## Lu2CS (space group R-3m)
LAK results
remark: doubtful: the gap is so narrow that the bands may be crossed or inverted
calculated band gap: 0.12 eV

## 6H-Ba3SrTa2O9, at 9 GPa
HSE results
lattice constant a: 5.964 Å
lattice constant c: 14.84 Å
density: 7.302 g/cm³
mean distance to the nearest neighbour: 2.101 Å
shortest distance from O to its first shell of neighbours: 1.874 Å
longest distance from O to its first shell of neighbours: 2.108 Å
experiment: Ba3SrTa2O9 (P63/m) at ambient pressure: a = 6.078, c = 15.336 Å (diffraction)